TbVO4 (I41/a): calculated and measured properties

Bulk modulus
- calculated, DFT-r2SCAN: 159 GPa
- measured: 163 GPa (powder, high-pressure XRD in neon)